Computed values

With r2SCAN+rVV10, averaged at 300 K, we obtain for AuTe2Br (Cmcm) a mean hole mass of 1.15 mₑ. With r2SCAN meta-GGA, we obtain for Pb2MgWO6 (Pmn21) a volume of 13.0 Å³ per atom. As measured, Pb2MgWO6 (Pnma) has a volume of 12.90 Å³/atom (diffraction). Calculations on CaScO2 (I41/amd) with r2SCAN, from the optical spectrum yield a plasma energy of the free electrons of 4.95 eV. Calculations on Pd2Hg (I4/mmm) with r2SCAN+rVV10 yield a density of 13.98 g/cm³, a cohesive energy of 3.40 eV/atom and a states at Fermi level of 0.30 per eV per atom. With r2SCAN+rVV10, we obtain for gallium(II) sulfide (GaS) (C2/m) a formation energy of -0.70 eV per atom. Experiment gives GaS (P63/mmc) a formation enthalpy of -1.01 eV/atom (298 K, combustion calorimetry). Calculations on NaCdSb (Pnma) with r2SCAN meta-GGA yield a volume of 26.9 Å³ per atom. Calculations on sulvanite Cu3VS4 (P-43m) with r2SCAN meta-GGA yield a magnetic moment of 0.00 μB per atom. With r2SCAN+rVV10, we obtain for magnesium chloride (MgCl2) (Pnnm) a volume of 21.3 Å³ per atom. Experimentally, MgCl2 (P-3m1) has a volume of 22.68 Å³/atom (diffraction). With r2SCAN+D4, we obtain for LaBi2O4I (P4/mmm) (remark: without LO-TO splitting) a highest zone-center phonon of 506 cm⁻¹. With HSE06 hybrid DFT, we obtain for BeTiO3 (Cmcm) a magnetic moment of 0.00 μB per atom. With r2SCAN meta-GGA, we obtain for palladium phosphide sulfide (PdPS) (P21/c) an energy above competing phases of 33 meV/atom. With r2SCAN+rVV10, from the Fermi surface, we obtain for LaLuBiO2 (C2/m) a mean plasma frequency of 3.29 eV. With r2SCAN meta-GGA, we obtain for Al4CS4 (I-4) a formation energy of -1.07 eV per atom. With G0W0 with spin-orbit coupling, we obtain for RbNaTe (Pnma) a calculated band gap of 3.67 eV. With DFT (PBE), we obtain for Ta3N4 (Pm-3m) a magnetic moment of 0.00 μB per atom. Calculations on Cd3Se2Br2 (Pmc21) with r2SCAN+D4 yield an electron effective mass of 0.21 electron masses. Calculations on LiMgIn4 (P4/mmm) with DFT (PBE) yield a magnetic moment of 0.00 μB per atom. Calculations on strontium nitride fluoride (Sr2NF) (R-3m) with r2SCAN+rVV10 (remark: without LO-TO splitting) yield a highest zone-center phonon of 434 cm⁻¹. Calculations on NaInCl2 (P4/mmm) with r2SCAN+rVV10 yield a formation energy of -1.46 eV per atom. With DFT (PBEsol), we obtain for La2ReC2 (Pnma) a formation energy of -0.24 eV per atom. With r2SCAN meta-GGA, we obtain for CaAlSi (Cmcm) a magnetic moment of 0.00 μB per atom. Calculations on Mg2CuAl3 (R-3m) with r2SCAN, for the best-conducting or the mean polarisation yield an energy of the lowest plasmon for the best-conducting or the mean polarisation of 14.59 eV. Calculations on La2ZnTiO6 (P21/c) with r2SCAN meta-GGA yield a formation energy of -3.27 eV per atom. With r2SCAN meta-GGA, we obtain for Ca2Tl (P63/mmc) a volume of 31.5 Å³ per atom. With DD-r2SCANH with spin-orbit coupling, we obtain for tetragonal scheelite bismuth vanadate an excess of the least direct gap over the band gap by DD-r2SCANH of 0.08 eV. Calculations on HfGeTe (P4/nmm) with r2SCAN+rVV10 yield a density of 9.90 g/cm³, an energy above competing phases of 18 meV/atom, a cohesive energy of 5.19 eV/atom and a states at Fermi level of 0.12 per eV per atom. Experiment gives it a density of 9.88 g/cm³ (tetragonal, X-ray density). Calculations on LiBe2(BO3)F2 (Ccc2) with r2SCAN+rVV10 yield a volume of 12.7 Å³ per atom. Calculations on CsCu4S3 (P4/mmm) with r2SCAN meta-GGA yield a formation energy of -0.53 eV per atom. Calculations on LiBeB4N5 (Cmcm) with r2SCAN+rVV10 yield a formation energy of -1.28 eV per atom. Calculations on tin(II) chloride fluoride (SnClF) (Pnma) with r2SCAN+rVV10 yield a volume of 22.1 Å³ per atom. In experiments on it, the volume is 22.59 Å³/atom (diffraction). Calculations on Na2TlSb (Fm-3m) with HSE06, of the electrons alone, at long wavelengths yield a birefringence of 0.000 and a refractive index of 5.170. Calculations on GeSb2Se4 (R-3m) with r2SCAN, of the electrons alone yield a refractive index of 4.576 and a birefringence of 1.777.